Calculated properties

Formula & Space group & Case & Functional & Mean atomic volume [A^3/atom] & measured \\
\hline
hexagonal NiB (nickel monoboride) & P6₃/mmc & - & CHGNet 0.3.0 (machine-learned potential) & 8.4 & NiB (Cmcm): volume = 8.02 Å³/atom (diffraction) \\
trigonal YScAg₂Ge₂ & P3m1 & - & SevenNet-l3i5 (machine-learned potential) & 20.3 & - \\
Co2InGe2 & P-3m1 & - & HSEsol & 14.4 & - \\
orthorhombic ordered Si₀.₅Ge₀.₅C & Ama2 & - & DFT-PBEsol & 13.8 & - \\
tetragonal Ti₂HfNi & P4/mmm & - & DFT-r2SCAN & 16.3 & - \\
InCl2Br & C2/m & - & r2SCAN+D3(BJ) & 28.2 & - \\
tetragonal CsLi₂VO₄ & I4̄2m & - & PET-MAD-S 1.6 (machine-learned potential) & 14.6 & - \\
rhombohedral ordered SnS₀.₂₅Te₀.₇₅ & R3̄m & +1% axial strain in the [112̄0] direction & DFT-r2SCAN & 30.3 & - \\
GaAl3P2Bi2 & R3m & - & DFT (LDA) & 25.4 & - \\
tetragonal CuNiSb & P4/nmm & - & vdW-DF2 & 17.9 & - \\
In4As2PSb & I-4 & -1% biaxial strain in the (001) plane & DFT-HSE06 & 28.9 & - \\
Ag2CuAl6 & P-3m1 & - & DFT-r2SCAN & 17.5 & - \\